DFT results

PET-OMat-S (machine-learned potential) run on YbSbO4 [#141] finished: lowest q = 0 optical phonon frequency ν_opt (minus sign if imaginary) = 83.34 cm-1
DFT-LDA run on HgGeTe [P3m1] finished: lowest q = 0 optical phonon frequency ν_opt (minus sign if imaginary) = 76.73 cm-1
PET-OMat-S (machine-learned potential) run on Co2NiIn3 [#123] finished: lowest q = 0 optical phonon frequency ν_opt (minus sign if imaginary) = 82.29 cm-1
GGA-PBEsol run on PZT 50/50 [#25], (001) biaxial strain, ε = +1.5% finished: lowest q = 0 optical phonon frequency ν_opt (minus sign if imaginary) = -88.79 cm-1, relative permittivity ε_r (electronic contribution, averaged over directions) = 6.586, isotropically averaged refractive index n(λ → ∞) = 2.566; vs observed: PbZr0.5Ti0.5O3 (alloy, P4mm): refractive index 2.54 (film, ellipsometry at 633 nm); PbZr0.5Ti0.5O3 (perovskite, P4mm): electronic permittivity 5.64 (film, spectroscopic ellipsometry)
SevenNet-0 (machine-learned potential) run on Nb2Ti4Mo3 [#164] (remark: doubtful: it relaxed to a cell whose proportions differ from the given one's by over 8%) finished: lowest q = 0 optical phonon frequency ν_opt (minus sign if imaginary) = 66.76 cm-1
PET-MAD-S 1.6 (machine-learned potential) run on NaHgF3 [#161] finished: lowest q = 0 optical phonon frequency ν_opt (minus sign if imaginary) = 75.18 cm-1
HSE06+D3(BJ) run on C16H6Cl2N4 [P21/c], at 1 GPa finished: lowest q = 0 optical phonon frequency ν_opt (minus sign if imaginary) = 19.99 cm-1
PET-OMat-S (machine-learned potential) run on CoAl2 [Fm-3m] finished: lowest q = 0 optical phonon frequency ν_opt (minus sign if imaginary) = 279.6 cm-1
r2SCAN+D3(BJ) run on C7H11NO4 [#4], at a pressure of 1 GPa finished: lowest q = 0 optical phonon frequency ν_opt (minus sign if imaginary) = 42.66 cm-1
SevenNet-l3i5 (machine-learned potential) run on Cu4Fe3Ni [#115] finished: lowest q = 0 optical phonon frequency ν_opt (minus sign if imaginary) = 122.6 cm-1
SevenNet-0 (machine-learned potential) run on BaCaRu2O6 [#156] finished: lowest q = 0 optical phonon frequency ν_opt (minus sign if imaginary) = -147.0 cm-1
PET-OMat-S (machine-learned potential) run on Nb3Al4 [#139] finished: lowest q = 0 optical phonon frequency ν_opt (minus sign if imaginary) = 93.31 cm-1